[HISS] chalcopyrite ZnGeP₂ (I4̄2d, no. 122), on the r2SCAN structure: calculated E_g (direct) = 2.32 eV [measured: smallest direct gap = 2.37 eV (chalcopyrite, 298 K)]
[HLE17] Zn3As2 (P42/nmc), on the r2SCAN structure: calculated E_g (direct) = 0.38 eV [measured: Zn3As2 (I41/acd): band gap = 1.0 eV]
[an optimally tuned hybrid with spin-orbit coupling] Bi2ZnB2O7 (Pba2), on the r2SCAN structure: calculated E_g (direct) = 4.25 eV
[PBE0] Cs₂HfF₆ (cesium hafnium fluoride) (P3̄m1, no. 164): calculated E_g (direct) = 10.15 eV
[DFT-HSE06] Ba2YbTaO6 (Fm-3m): calculated E_g (direct) = 4.99 eV
[r²SCAN0] CsNbB₂O₆ (Pmn2₁, no. 31): calculated E_g (direct) = 6.35 eV
[r²SCANh] ZnS2 (Pa-3): calculated E_g (direct) = 2.73 eV
[LC-ωPBE] Sr3Cu2Sc2O5S2 (I4/mmm), on the r2SCAN structure: calculated E_g (direct) = 8.06 eV [measured: band gap = 3.3 eV (polycrystal, 295 K, diffuse reflectance)]
[HSE06 with spin-orbit coupling] AgIO₃ (Pca2₁, no. 29), on the r2SCAN+rVV10 structure: calculated E_g (direct) = 3.84 eV [measured: band gap = 3.4 eV (approximate value)]
[HISS] Sr₄V₂O₄(Se₂O₅)(SeO₃)₄ (Fdd2, no. 43), on the r2SCAN structure: calculated E_g (direct) = 4.76 eV [measured: band gap = 2.66 eV (powder, UV-vis diffuse reflectance)]
[PBE0] Rb₃Ta₂AsS₁₁ (Cc, no. 9): calculated E_g (direct) = 3.64 eV [measured: optical gap = 2.21 eV (powder, electronic absorption spectroscopy)]
[HSE06 with spin-orbit coupling] SrB₆ (strontium boride) (Pm3̄m, no. 221), on the r2SCAN structure: calculated E_g (direct) = 0.41 eV [measured: band gap = 1.0 eV (cubic hexaboride (CaB6 type), 20 K, ARPES)]
[DFT-HSE06] CuHg(SeO₃)₂ (P2₁/c, no. 14), on the r2SCAN structure: calculated E_g (direct) = 3.86 eV
[DFT-HSE06] distorted inverse spinel LiCuVO₄: calculated E_g (direct) = 3.62 eV [measured: optical gap = 2.15 eV (single crystal, along b, ellipsometry on cooling)]
[SCAN] Tl₃AsSe₃ (R3m, no. 160): calculated E_g (direct) = 0.98 eV [measured: band gap = 1.3 eV]
[revPBE] zircon-type TmPO₄ (remark: 4f levels left out): calculated E_g (direct) = 5.91 eV
[B3LYP] rhombohedral B₄C, on the r2SCAN structure: calculated E_g (direct) = 3.03 eV [measured: band gap = 2.1 eV (rhombohedral, 298 K, listed as direct)]
[mBJ] CdI2-type CoBr₂, on the r2SCAN+U+rVV10 structure: calculated E_g (direct) = 3.27 eV [measured: CoBr2 (P-3m1): band gap = 3.0 eV (film, 1 layer, scanning tunnelling spectroscopy)]
[vdW-DF-cx] RbY(TeO3)2 (Pnma): calculated E_g (direct) = 2.87 eV
[r²SCAN0] 2H-WSe2 (P63/mmc): calculated E_g (direct) = 2.67 eV [measured: smallest direct gap = 1.69 eV (0 K, reflectance of the A exciton)]
[HLE17] InAlP₂ (indium aluminum phosphide) (I4̄2d, no. 122), on the r2SCAN structure: calculated E_g (direct) = 2.22 eV [measured: Al0.5In0.5P (alloy, F-43m): smallest direct gap = 2.69 eV (film, 5 K)]
[DD-RSH-CAM] NdVO₄ (neodymium vanadium oxide) (I4₁/amd, no. 141), on the r2SCAN structure (remark: 4f levels left out): calculated E_g (direct) = 6.21 eV [measured: band gap = 3.72 eV (zircon, single crystal, optical absorption)]
[CAM-B3LYP] VMoO5 (P4/n), on the r2SCAN+U+rVV10 structure: calculated E_g (direct) = 6.60 eV [measured: band gap = 1.6 eV (photoacoustic spectroscopy)]
[PBE+D3] carlinite (Tl₂S): calculated E_g (direct) = 1.05 eV [measured: band gap = 1.12 eV (anti-CdI2-type superstructure, optical absorption)]